DFT results

FeNb2PtSn2 (space group I-42d) (+3% (100) biaxial strain) was studied in PBEsol, where its strain energy Es equals 28.44 meV/atom and its avg. in-plane stress (+ = tension) equals 7.947 GPa. Ca2PdRh (space group Fm-3m) was studied in HSE06 (remark: doubtful), where its average electron speed at the Fermi level equals 9.068 10⁵ m/s. Within LDA, Si2SrY (space group Amm2) is found to have a density of states within about 0.4 eV of the Fermi energy of 0.585 states/eV per atom and an E_mix (ref. YSi and SrSi, both Cmcm) of 99.95 meV/atom. Within GAM, SrRu2O6 (space group P-31m) (+1.6% biaxial strain in the (10-10) plane) is found to have a lowest optical phonon frequency at Γ (imaginary shown as negative) of 104.9 cm^-1. Mo5Sc (space group C2/m) (+0.75% (001) biaxial strain) was studied in PBEsol, where its density of states within about 0.2 eV of the Fermi energy equals 0.675 states/eV per atom, its strain energy Es equals 2.217 meV/atom and its avg. in-plane stress (+ = tension) equals 2.981 GPa. CaO8TeZr2 (space group Cmmm) (-3% (001) biaxial strain) was studied in HSE06+BSE, where its lowest direct exciton binding energy equals 0.746 eV and its n_BSE(589 nm) equals 2.046. Within PET-OMat-S (machine-learned potential), Ti2Co (space group I4/mmm) (at 8 GPa) is found to have an atomic volume of 13.6 A^3/atom. Experiment gives Ti2Co (Fd-3m) at ambient pressure a volume of 12.70 Å³/atom (diffraction). Within r2SCAN, MgGa2GeN4 (space group I-42m) (remark: without LO-TO splitting) is found to have a highest optical phonon frequency at Γ of 728 cm^-1. InLa2NSr (space group P4/mmm) was studied in r2SCAN, where its lattice constant a equals 5.136 angstrom, its c lattice constant equals 5.253 angstrom, its mass per unit volume equals 5.923 g cm⁻³, its mean NN distance equals 2.792 angstrom and its mean nearest-neighbour (NN) distance of strontium for a coordination number of 2 equals 2.626 angstrom. Within HSE06, Al3P3S3Tl2 (space group Pm) is found to have an E_form of -0.52 eV/atom. Within optPBE-vdW, Cl2HK (space group R-3m) (remark: without LO-TO splitting) is found to have a highest optical phonon frequency at Γ of 734 cm^-1. IrLiSnZr (space group F-43m) was studied in AM05, where its direction-averaged hole mass mh (harmonic mean) equals 0.658 m_e, its isotropic shear modulus μ (Hill approximation) equals 80.45 GPa, its isotropic Young's modulus in the Voigt–Reuss–Hill (VRH) scheme equals 205.2 GPa, its stiffness matrix element C11 equals 223.4 GPa and its stiffness matrix element C12 equals 116.9 GPa. Y2LuAlO (space group P4/mmm) was studied in PBEsol, where its bulk elastic modulus equals 92 GPa. WPd3 (space group I4/mmm) (+1% uniaxial strain along [110]) was studied in r2SCAN, where its lowest optical phonon frequency at Γ (imaginary shown as negative) equals 112.6 cm^-1. Within PBEsol+SOC, FeIr3 (space group P4/mmm) (+0.75% (001) biaxial strain) is found to have a net spin moment of 0.00 Bohr magnetons per atom. CrSb4W (space group I422) was studied in PBEsol+SOC, where its net spin moment equals 0.41 Bohr magnetons per atom. CGe7 (space group Cm) was studied in SevenNet-0 (machine-learned potential) (remark: doubtful: it relaxed to a cell whose proportions differ from the given one's by over 8%), where its isotropic shear modulus μ (Hill approximation) equals 19.67 GPa, its isotropic Young's modulus in the Voigt–Reuss–Hill (VRH) scheme equals 53.02 GPa, its ν (Hill average) equals 0.347, its calculated Vickers hardness (empirical relation) equals 2.971 GPa, its longitudinal acoustic velocity (polycrystalline average) equals 3.925 km s⁻¹ and its isotropic aggregate VS equals 1.897 km s⁻¹. Zr2V2CN3 (space group Pm) was studied in HSE06 (remark: doubtful: it includes the strain energy of another functional's geometry), where its E_form equals -1.24 eV/atom. Within rigid-ion Morse (force field), zinc germanate (Zn2GeO4) (space group I-42m) (remark: doubtful: it relaxed to a cell whose proportions differ from the given one's by over 8%; without LO-TO splitting) is found to have a highest optical phonon frequency at Γ of 854 cm^-1. Measurements on Zn2GeO4 (R-3) find a highest zone-centre phonon of 802 cm⁻¹ (micro-Raman). KLiNaSb (space group R3m) was studied in PBEsol, where its E_form equals -0.46 eV/atom. AsLiSr (space group P4/nmm) was studied in PET-OMat-S (machine-learned potential), where its atomic volume equals 23.6 A^3/atom. Experimentally, AsLiSr (Pnma) has a volume of 23.13 Å³/atom (295 K, diffraction). Within HISS, Ba2Pb2SbSe2Br (space group I4/mmm) (remark: doubtful: the cell and its end members may not have kept one structure) is found to have an E_mix (ref. Ba4SbSe2Br and Pb4SbSe2Br, both I4/mmm) of 16.39 meV/atom. Within vdW-DF-cx, Ag3Sb (space group Pmmn) is found to have a lowest optical phonon frequency at Γ (imaginary shown as negative) of 48.86 cm^-1. GeLi2PbS4 (space group I-42m) was studied in HSE06, where its atomic volume equals 20.8 A^3/atom.